Within PBEsol, Ru2PtAl3 (Cmmm) is found to have a K0 of 218 GPa.
Within r2SCAN, Sc2SbTe (No. 123) is found to have a bulk resistivity at room temperature of 27 μΩ-cm.
Within MS-B86bl, CaFeBiHfO6 (No. 146) (remark: not the ground state) is found to have a maximum site-projected spin moment of 4.066 μ_B and an excess enthalpy over a mechanical mixture of R3 CaBi2HfO6 and R3 CaFe2HfO6 of 12.04 meV atom⁻¹.
InSbTe4 (No. 12) was studied in PBEsol, where its V/N equals 30 Å³ per atom.
Within r2SCAN, BaIn3Bi (No. 42) is found to have a DOS within ~0.4 eV of EF of 0.412 states/eV per atom.
Within LDA, Y4Te3SeS3 (C2) (remark: doubtful: it includes the strain energy of another functional's geometry) is found to have a formation energy from the elements of -1.7 eV/atom.
Sn3GeO8 (Cmmm) was studied in r2SCAN, where its unit-cell edge length a equals 6.593 Å, its length of lattice vector b equals 6.621 Å, its c lattice constant equals 6.244 Å, its theoretical density equals 6.784 g cm⁻³ and its nearest-neighbor distance averaged over all atoms equals 1.966 Å.
SrCaNiGa (No. 160) was studied in r2SCAN, where its bulk resistivity at room temperature equals 27 μΩ-cm.
Be2C3 (Pnnm) (+2.4% uniaxial strain along [010]) was studied in PBEsol, where its strain energy equals 2.952 meV atom⁻¹ and its uniaxial stress σ (positive in tension) equals 4.815 GPa.
Within r2SCAN, iridarsenite (iridium diarsenide) is found to have an elastic Debye temperature θD of 408.1 K.
Within PBEsol, WPtCd (No. 129) ((001)-plane biaxial strain: +3%) is found to have a V/N of 17 Å³ per atom.
Within r2SCAN, ordered Ba0.75Ca0.25 (No. 221) is found to have a V/N of 61 Å³ per atom.
Within HSE06, La2YTl3S3TeSe2 (No. 1) is found to have a formation energy from the elements of -1.6 eV/atom.
SrPt5 (No. 191) ((10-10) plane strained biaxially by +2.4%, remaining dimensions unchanged) was studied in PBEsol (remark: without LO-TO splitting), where its maximum zone-center phonon frequency (no LO-TO splitting) equals 195 cm-1.
Tl3In2Cl2Br3 (Cm) (+1.2% biaxial strain in the (001) plane) was studied in PBEsol, where its V/N equals 34 Å³ per atom.
Within LDA, potassium nitrate-III is found to have a V/N of 13 Å³ per atom. Experiment gives it a volume of 15.53 Å³/atom (298 K, diffraction).